Calculated properties

With r2SCAN, we obtain for orthorhombic Al16NbNi2Ta4Ti (Fmm2) a density of 6.377 g/cm³, a mean distance to the nearest neighbour of 2.691 Å, a lattice constant a of 7.853 Å, a lattice constant b of 7.861 Å, a lattice constant c of 23.85 Å and a mean distance from Ti to its 12 nearest neighbours of 2.784 Å.

Calculations on orthorhombic AlInScTe4 (Imma) with r2SCAN yield a density of 5.264 g/cm³, a mean distance to the nearest neighbour of 2.746 Å, a lattice constant a of 8.394 Å, a lattice constant b of 8.559 Å, a lattice constant c of 12.24 Å and a mean distance from In to its 4 nearest neighbours of 3.021 Å.

Calculations on monoclinic AlGaO3 (P21/m) with HSE06 yield a density of 4.511 g/cm³, a mean distance to the nearest neighbour of 1.817 Å and a mean distance from Ga to its 7 nearest neighbours of 2.141 Å.

Calculations on monoclinic AsF4N2P (Cm) with HSE06+D3 yield a density of 2.958 g/cm³, a mean distance to the nearest neighbour of 1.604 Å, a lattice constant a of 5.406 Å, a lattice constant b of 8.686 Å, a lattice constant c of 5.019 Å and a β of the conventional cell of 90.33 °.

With r2SCAN, we obtain for Cd3Zn3S2Te3Se (Pm) a density of 5.355 g/cm³, a mean distance to the nearest neighbour of 2.508 Å, a lattice constant a of 7.375 Å, a lattice constant b of 4.266 Å, a lattice constant c of 10.44 Å and a β of the conventional cell of 90.16 °.

With HSE06, we obtain for monoclinic AgNaPbSe2 (P2/c) a density of 5.872 g/cm³, a mean distance to the nearest neighbour of 2.659 Å, a lattice constant a of 7.277 Å, a lattice constant b of 5.001 Å, a lattice constant c of 7.848 Å and a β of the conventional cell of 100.8 °.

Calculations on Ti5Ni4Pd2Al (Imm2) with r2SCAN yield a density of 7.129 g/cm³, a mean distance to the nearest neighbour of 2.540 Å, a lattice constant a of 4.129 Å, a lattice constant b of 12.04 Å, a lattice constant c of 6.691 Å and a mean distance from Ni to its 13 nearest neighbours of 2.736 Å.

With r2SCAN, we obtain for orthorhombic BaGaGePbPt (Aem2) a density of 9.286 g/cm³, a mean distance to the nearest neighbour of 2.740 Å, a lattice constant a of 6.817 Å, a lattice constant b of 6.727 Å, a lattice constant c of 10.64 Å and a mean distance from Pb to its 4 nearest neighbours of 2.919 Å.

With r2SCAN, we obtain for Cu4AlInS6 (Cm) a density of 4.295 g/cm³, a mean distance to the nearest neighbour of 2.278 Å, a lattice constant a of 6.521 Å, a lattice constant b of 11.36 Å, a lattice constant c of 6.525 Å and a β of the conventional cell of 109.8 °.

With HSE06+D3, we obtain for orthorhombic ordered Bi2Te0.5S2.5 (Pmn21) a density of 6.948 g/cm³, a mean distance to the nearest neighbour of 2.674 Å, a lattice constant a of 4.035 Å, a lattice constant b of 11.76 Å, a lattice constant c of 11.32 Å and a mean distance from S to its 3 nearest neighbours of 2.770 Å.

With r2SCAN, we obtain for tetragonal ordered Mo2.5W0.5Si (P-4m2) a density of 10.22 g/cm³, a mean distance to the nearest neighbour of 2.515 Å, a lattice constant a of 4.880 Å, a lattice constant c of 4.909 Å, a mean distance from Mo to its 14 nearest neighbours of 2.842 Å and a mean distance from W to its 14 nearest neighbours of 2.840 Å.

With r2SCAN, we obtain for triclinic Cr10ReW (P-1) a density of 10.20 g/cm³, a mean distance to the nearest neighbour of 2.466 Å, a lattice constant a of 4.785 Å, a lattice constant b of 5.787 Å, a lattice constant c of 6.306 Å and a mean distance from W to its 14 nearest neighbours of 2.691 Å.

Calculations on monoclinic Br2Cl3Cs2Hg2I (Pm) with r2SCAN yield a density of 4.360 g/cm³, a mean distance to the nearest neighbour of 2.739 Å, a lattice constant a of 7.902 Å, a lattice constant b of 6.449 Å, a lattice constant c of 8.275 Å and a β of the conventional cell of 106.8 °.

With r²SCAN+D3(BJ), we obtain for hexagonal zirconium oxysulfide (P63mc) a density of 4.841 g/cm³, a mean distance to the nearest neighbour of 2.281 Å and a mean distance from S to its 16 nearest neighbours of 3.119 Å. As measured, ZrOS (cubic, P213) has a density of 4.87 g/cm³.

With r2SCAN, we obtain for Ca2NH (Fd-3m) a density of 2.466 g/cm³, a mean distance to the nearest neighbour of 2.467 Å, a lattice constant a of 10.08 Å and a mean distance from Ca to its 6 nearest neighbours of 2.527 Å. Measurements on it find a = 10.138 Å (293 K, diffraction).

Calculations on tetragonal Co2Ge2Nb (I4/mmm) with r2SCAN yield a density of 8.637 g/cm³, a mean distance to the nearest neighbour of 2.387 Å and a mean distance from Nb to its 16 nearest neighbours of 2.996 Å.

With r2SCAN, we obtain for tetragonal AgAuCu2 (P4/mmm) a density of 12.41 g/cm³, a mean distance to the nearest neighbour of 2.695 Å, a mean distance from Cu to its 12 nearest neighbours of 2.740 Å and a mean distance from Ag to its 12 nearest neighbours of 2.740 Å.

With PBEsol, we obtain for tetragonal FeNi4Pt4 (I4/mmm) a density of 15.59 g/cm³, a mean distance to the nearest neighbour of 2.514 Å, a lattice constant a of 7.825 Å, a lattice constant c of 3.725 Å, a mean distance from Fe to its 12 nearest neighbours of 2.555 Å and a mean distance from Ni to its 12 nearest neighbours of 2.601 Å.

Calculations on orthorhombic Mo4NbTa4V3W4 (Amm2) with r2SCAN yield a density of 13.60 g/cm³, a mean distance to the nearest neighbour of 2.716 Å, a lattice constant a of 6.346 Å, a lattice constant b of 6.338 Å, a lattice constant c of 12.68 Å and a mean distance from Nb to its 8 nearest neighbours of 2.751 Å.

With r2SCAN, we obtain for In2Ga3P4As (Imm2) a density of 4.643 g/cm³, a mean distance to the nearest neighbour of 2.410 Å, a lattice constant a of 4.004 Å, a lattice constant b of 20.01 Å, a lattice constant c of 5.691 Å and a mean distance from Ga to its 4 nearest neighbours of 2.395 Å.

Calculations on La8As4Sb3P (I4/mmm) with r2SCAN yield a density of 5.936 g/cm³, a mean distance to the nearest neighbour of 3.130 Å, a lattice constant a of 8.941 Å, a lattice constant c of 12.65 Å, a mean distance from Sb to its 6 nearest neighbours of 3.190 Å and a mean distance from P to its 6 nearest neighbours of 3.078 Å.

Calculations on Y4Mg6Si3Ge (P1) with r2SCAN yield a density of 3.516 g/cm³, a mean distance to the nearest neighbour of 2.724 Å, a lattice constant a of 5.680 Å, a lattice constant b of 8.203 Å, a lattice constant c of 8.205 Å and a mean distance from Si to its nearest neighbour of 2.425 Å.

Calculations on Pd8Bi3P (Cm) with r2SCAN yield a density of 11.57 g/cm³, a mean distance to the nearest neighbour of 2.580 Å, a lattice constant a of 17.45 Å, a lattice constant b of 3.550 Å, a lattice constant c of 6.992 Å and a β of the conventional cell of 90.72 °.

Calculations on monoclinic InO4Os (P21/c) with r2SCAN yield a density of 8.545 g/cm³, a mean distance to the nearest neighbour of 1.982 Å, a lattice constant a of 5.744 Å, a lattice constant b of 4.727 Å, a lattice constant c of 5.634 Å and a β of the conventional cell of 110.3 °.